First-principles data

AgHgSI (Pmma), +0.8% biaxial strain in the (001) plane; DFT (PBEsol) (remark: doubtful: it relaxed to a cell whose proportions differ from the given one's by over 8%); mean atomic volume 28.3 Å^3/atom; vs experimental value: unstrained AgHgSI (Pmma): volume 29.06 Å³/atom (diffraction)
W2VSnS8 (Imm2), -1.5% biaxial strain in the (010) plane; rVV10; near-Fermi-level density of states (DOS, window half-width ≈ 0.4 eV) 0.266 states/eV per atom; spin polarisation of the electronic states near the Fermi level 25.78 %; maximum local spin moment 1.050 Bohr magnetons; strain energy 5.899 meV per atom; mean in-plane stress (negative in compression) -3.235 GPa
SnMo3S7Te (P3m1); rev-vdW-DF2; mean atomic volume 19.7 Å^3/atom
HfTiCu (P4/nmm), +1.5% biaxial strain in the (110) plane; DFT (PBEsol); mean atomic volume 16.6 Å^3/atom
MnFe2Pt2Co5 (P4mm); r2SCAN+rVV10 (remark: doubtful: it includes the strain energy of another functional's geometry); ΔH_f -0.15 eV atom⁻¹
CaIrPd (Imma); PBEsol+DMFT; long-time d-shell moment in the paramagnet (maximum over sites) 0.021 Bohr magnetons; max. d-shell μ_inst 0.627 Bohr magnetons; quasiparticle mass renormalization 1.011
Ga4Al3As7 (R3); SOGGA; calculated VBM–CBM gap 1.15 eV
Cr4MoN3 (P63/mmc); MACE-MPA-0 (machine-learned potential); ΔH_f -0.31 eV atom⁻¹
KMg4As3 (R-3m), on the lattice of KMg4Sb3; WC (remark: doubtful: the gap is so narrow that the bands may be inverted); average electron effective mass 0.07 m0
15R-carborundum; GFN1-xTB (tight binding); calculated smallest direct gap 3.116 eV; vs experimental value: SiC (cubic, F-43m): smallest direct gap 6.0 eV (300 K)
Pb3Ge5 (R3m); MACE-MPA-0 (machine-learned potential); mean atomic volume 29.7 Å^3/atom
MgRuCo2C (P4/mmm); PBEsol+SOC; near-Fermi-level density of states (DOS, window half-width ≈ 0.2 eV) 1.036 states/eV per atom; maximum local spin moment 0.839 Bohr magnetons; largest single-atom μ_orb (magnitude) 0.032 Bohr magnetons